Simulation summary

With PBEsol, we obtain for Ag9InSnBi in Amm2 (-0.75% uniaxial strain along [100]) a density of states within about 0.4 eV of the Fermi level of 0.283 states/eV per atom, an energy relative to the unstrained cell of 0.174 meV/atom and a uniaxial stress, positive in tension of -0.327 GPa.

With PBEsol, we obtain for ordered W₀.₈Mo₀.₂ in C2/m, no. 12 (+2.4% biaxial strain in the (100) plane) a lattice constant a of 12.75 Å, a lattice constant b of 4.556 Å, a lattice constant c of 2.802 Å, a density of 17.14 g/cm³, a mean distance to the nearest neighbour of 2.687 Å and a shortest distance from Mo to its first shell of neighbours of 2.686 Å.

With LDA, we obtain for rock-salt BaS in Fm-3m a calculated smallest direct gap of 2.148 eV. In experiments on it, the smallest direct gap is 3.94 eV (NaCl type, single crystal, 2 K, direct gap at X point).

With r2SCAN, we obtain for NbHfN₂ in C2, no. 5 a formation energy of -1.62 eV/atom.

With PET-OMat-S (machine-learned potential), we obtain for cubic barium titanate in Pm3̄m, no. 221 a volume of 13.1 Å³/atom. When it is measured, the volume is 12.87 Å³/atom (diffraction).

With PBEsol, we obtain for Ni₂FeMn in Imm2, no. 44 (+1% biaxial strain in the (100) plane) a volume of 10.7 Å³/atom.

With r2SCAN, we obtain for YIn₃Sc₄N₈ in Pm, no. 6 (+1.6% biaxial strain in the (001) plane) a hole mass (harmonic mean over directions) of 0.781 m_e and a mean in-plane stress, positive in tension of 6.673 GPa.

With r2SCAN+rVV10, we obtain for TaSi₅Ge₆ in P4̄m2, no. 115 (at 2 GPa) a density of states within about 0.4 eV of the Fermi level of 0.284 states/eV per atom.

Calculations on TaRu in P4/mmm with PET-OMat-S (machine-learned potential) yield a shear modulus (Hill average) of 65.88 GPa, a Young's modulus (Hill average) of 181.4 GPa, an elastic constant C11 of 360.7 GPa, an elastic constant C12 of 195.3 GPa, an elastic constant C13 of 192.0 GPa and an elastic constant C33 of 336.2 GPa. In experiments on it, the Young's modulus is 250 GPa (L1_0).

With SevenNet-l3i5 (machine-learned potential), we obtain for CeNO4 in I41/amd a shear modulus (Hill average) of 27.68 GPa, a Young's modulus (Hill average) of 76.14 GPa, an elastic constant C11 of 192.3 GPa, an elastic constant C12 of 6.25 GPa, an elastic constant C13 of 75.68 GPa and an elastic constant C33 of 260.0 GPa.

Calculations on niobium pentoxide in Pbam, no. 55 with WC (remark: doubtful) yield an electron effective mass of 0.97 m_e. Experiment gives Nb2O5 (phase not stated) an electron mass of 3 m_e (density-of-states).

Calculations on ZnPbI₄ in P3m1, no. 156 (-2.4% biaxial strain in the (0001) plane) with HSE06@PBE yield a calculated band gap of 1.91 eV.

Calculations on bct tin in I4/mmm, no. 139 with r2SCAN yield an elastic Debye temperature of 137.6 K. Experiment gives Sn (phase not stated) a Debye temperature of 200 K (metallic tin).

With PBEsol, we obtain for Cu₃MgO₄ in Pm, no. 6 a density of 5.206 g/cm³, a mean distance to the nearest neighbour of 1.913 Å, a lattice constant a of 5.104 Å, a lattice constant b of 3.259 Å, a lattice constant c of 5.372 Å and a β of the conventional cell of 95.42 °.

Calculations on VSiC₂ in P3m1, no. 156 with PBEsol yield a density of 3.934 g/cm³, a mean distance to the nearest neighbour of 1.902 Å, a lattice constant a of 3.098 Å, a lattice constant c of 5.233 Å and a mean distance from the V site to its 4 nearest neighbours of 1.953 Å.

Calculations on tetragonal silicon disulfide with HSEsol yield a calculated smallest direct gap of 4.030 eV.